First-principles data

* ordered WS1.2Se0.8 in Cm, no. 8, 2D form, 1-layer: PBE+D3(BJ) formation enthalpy -0.68 eV atom⁻¹
* Ti2SrBaO6 in Imm2, no. 44: DFT-PBE formation enthalpy -3.11 eV atom⁻¹
* SnZn2SiO6 in Cm, no. 8: DFT-PBE formation enthalpy -1.69 eV atom⁻¹
* HfGeO4 in P21/m: DFT-PBE formation enthalpy -2.49 eV atom⁻¹
* Hg5SSe4 in R3m: WC (remark: doubtful: it includes the strain energy of another functional's geometry) formation enthalpy -0.18 eV atom⁻¹
* PdP2 in C2/c, no. 15: DFT-r2SCAN (remark: doubtful: it includes the strain energy of another functional's geometry) formation enthalpy -0.48 eV atom⁻¹
* CaAg in Cmcm: r²SCAN+rVV10 (remark: doubtful: it includes the strain energy of another functional's geometry) formation enthalpy -0.28 eV atom⁻¹ [lab value: formation enthalpy -56 kJ/mol (alpha-TlI type, solution calorimetry)]
* V5B2Pb in I4/mcm, no. 140: DFT (LDA) (remark: doubtful: it includes the strain energy of another functional's geometry) formation enthalpy -0.26 eV atom⁻¹
* BiSnSbTe4 in R3m, no. 160: LAK (remark: doubtful: it includes the strain energy of another functional's geometry) formation enthalpy -0.10 eV atom⁻¹
* Ti3Sn in Pm-3m: DFT-PBE formation enthalpy -0.26 eV atom⁻¹
* orthorhombic InS in Pnnm: DFT (LDA) (remark: doubtful: it includes the strain energy of another functional's geometry) formation enthalpy -0.68 eV atom⁻¹ [lab value: formation enthalpy -140 kJ/mol (298 K, thermochemical tables)]
* Ga3As2Sb in Imm2: DFT-r2SCAN (remark: doubtful: it includes the strain energy of another functional's geometry) formation enthalpy -0.36 eV atom⁻¹
* Ga4In2As3N3 in Cm, no. 8: PET-OMat-S (machine-learned potential) formation enthalpy -0.10 eV atom⁻¹
* FeLiI4 in C2/m, no. 12: SevenNet-l3i5 (machine-learned potential) (remark: doubtful: it includes the strain energy of another functional's geometry) formation enthalpy -0.54 eV atom⁻¹
* Zn4Hg2Cd2P4BrCl3 in Fmm2, no. 42: PET-OMAD-S (machine-learned potential) formation enthalpy -0.41 eV atom⁻¹
* AlGa2In3P6 in Pm, no. 6: PBE+D2 (remark: doubtful: it includes the strain energy of another functional's geometry) formation enthalpy -0.24 eV atom⁻¹
* ordered W0.6Mo0.4 in Fmmm, no. 69: DFT-PBEsol (remark: doubtful: it includes the strain energy of another functional's geometry) formation enthalpy 0.01 eV atom⁻¹
* Ca12Si3GeO4 in Pmm2, no. 25: PBE+D3(BJ) formation enthalpy -1.55 eV atom⁻¹
* Ga2AlAs2Sb in Imm2: PBEsol+D3(BJ) (remark: doubtful: it includes the strain energy of another functional's geometry) formation enthalpy -0.18 eV atom⁻¹
* Fe2AlSi in Fm-3m, no. 225: DFT-PBEsol formation enthalpy -0.53 eV atom⁻¹
* YLaO3 in P3m1, no. 156: BLYP (remark: doubtful: it includes the strain energy of another functional's geometry) formation enthalpy -3.55 eV atom⁻¹
* CoGe2 in P-3m1, no. 164: DFT-PBE formation enthalpy 0.04 eV atom⁻¹
* Sc3Y2N5 in C2/m, no. 12: DFT-PBE formation enthalpy -1.79 eV atom⁻¹
* Sn2InAu in P-6m2, no. 187: DFT-PBEsol formation enthalpy -0.07 eV atom⁻¹
* Bi5SbTe5Se in P3m1: DFT (LDA) formation enthalpy -0.18 eV atom⁻¹
* Cd4RbK3Cl12 in Im-3m, no. 229: RPBE (remark: doubtful: it includes the strain energy of another functional's geometry) formation enthalpy -1.38 eV atom⁻¹
* BaCaHf2O6 in I-42m: DFT-PBEsol formation enthalpy -3.37 eV atom⁻¹
* VZr2C3 in Immm, no. 71: PET-OMat-S (machine-learned potential) formation enthalpy -0.65 eV atom⁻¹
* TiVO4 in P-421m: DFT-PBEsol formation enthalpy -2.77 eV atom⁻¹
* θ-CuAl2: DFT-r2SCAN formation enthalpy -0.16 eV atom⁻¹ [lab value: formation enthalpy -40.2 kJ/mol (θ)]
* CoMgO2 in Pmn2_1, no. 31: DFT-PBE (remark: not the ground state) formation enthalpy -1.61 eV atom⁻¹
* GeBiInTe4 in R3m, no. 160: rVV10 formation enthalpy -0.19 eV atom⁻¹